Calculated properties

V3Al2N (P4132) by r2SCAN meta-GGA → ΔE_hull 33 meV atom⁻¹
TlAg₂InSe₄ (I-4) by r²SCAN+rVV10 → zz component of the In electric-field-gradient tensor in its principal axis system 0.25 ×10²¹ V/m², In quadrupolar coupling constant CQ (absolute value) 4.74 MHz, highest-frequency In NQR line 0.791 MHz
C₆ON₂S₄F (Cmc2₁) by r²SCAN+rVV10 → N(EF) 0.15 per eV per atom, γ_band 5.0 mJ/(mol K²)
silver gallium disulfide (AgGaS₂) (Pna2₁), Ga interstitial (Gaᵢ) by r²SCAN with HSE06 band edges → trap level Et − Ev (+3/+1) 0.82 eV, trap depth Ec − Et (+3/+1) 1.56 eV
Sc₄Au₂In₅ (P2/m) by r2SCAN meta-GGA → zz component of the Au electric-field-gradient tensor in its principal axis system 20.5 ×10²¹ V/m², Au quadrupolar asymmetry parameter ηQ 0.86, Au quadrupolar coupling constant CQ (absolute value) 272 MHz, highest-frequency Au NQR line 151 MHz
4H SiC(0001)A covered by PaN(111) [Fm-3m] by r²SCAN+rVV10 (remark: this method failed a lab check: work of separation) → work of separation 4.30 J m-2
Ir₂PdSn₄ (R-3m) by r2SCAN meta-GGA → zz component of the Ir electric-field-gradient tensor in its principal axis system -17.7 ×10²¹ V/m², Ir quadrupolar asymmetry parameter ηQ 0.00, Ir quadrupolar coupling constant CQ (absolute value) 349 MHz, highest-frequency Ir NQR line 175 MHz
AgGaSeS (I212121) by GW (G₀W₀@r²SCAN) → calculated minimum direct energy gap 2.14 eV, calculated band gap with SOC 2.12 eV, calculated direct band gap with SOC 2.12 eV; vs measured: AgGaSeS (alloy, I-42d): band gap 2.33 eV (nanostructure, UV-vis absorption edge extrapolation)
MoTe2 (P-6m2), holes by HSE06 + spin-orbit coupling → highest power factor normalised by the relaxation time at 300 K 8.1 ×10¹⁰ W/(m K² s), highest power factor normalised by the relaxation time at 600 K 20 ×10¹⁰ W/(m K² s), highest power factor normalised by the relaxation time at 900 K 37 ×10¹⁰ W/(m K² s)
Y₂FeZn (P4/mmm) by r²SCAN + spin-orbit coupling → magnetocrystalline anisotropy constant -0.42 MJ/m³, anisotropy energy E_ani -0.23 meV per magnetic atom
CaMn₄Ga₈ (I4/mmm) by r²SCAN + spin-orbit coupling → m_orb(Mn) for M ∥ [0 −0.03 1] 0.012 Bohr magnetons, orbital moment of Mn for a-axis magnetisation 0.014 Bohr magnetons
Ag₃GeBr₂F₆ (C2/m) by r2SCAN meta-GGA → Curie transition temperature 25 K, mean-field ordering temperature 32 K, Weiss temperature θW 32 K, energy span of the magnon dispersion 36 meV, stiffness constant D in the magnon dispersion E = Dq² 169 meV Å², Aex 0.24 pJ/m
pabstite (BaSnSi₃O₉), Sn-site Sb (Sb_Sn), at the allowed chemical potentials that minimize its formation energy by r²SCAN with HSE06 band edges → formation energy at the VBM for charge state 0 1.28 eV
AgAl₃As₂Te₂ (P-4m2) by r²SCAN+rVV10 → Ag c-axis RMS displacement at 298 K 0.145 Å, rms thermal displacement of Ag atoms normal to the c axis at 298 K 0.193 Å, Al c-axis RMS displacement at 298 K 0.109 Å, rms thermal displacement of Al atoms normal to the c axis at 298 K 0.103 Å, As c-axis RMS displacement at 298 K 0.103 Å, rms thermal displacement of As atoms normal to the c axis at 298 K 0.094 Å
Cs₅Re₂N₆ (C2/c) by r²SCAN+rVV10 → ΔE_hull 41 meV atom⁻¹, atomization energy per atom 4.21 eV atom⁻¹, crystal density 5.77 g/cm3, formation enthalpy with spin-orbit coupling -0.453 eV atom⁻¹
Ag₂Ti₄O₉ (C2/m), O-site Cl (Cl_O), 4i, frac. coords. 0.48 0 0.14, atomic μ fixed by the host's decomposition phases by r²SCAN with HSE06 band edges → formation energy at the VBM for charge state +1 0.14 eV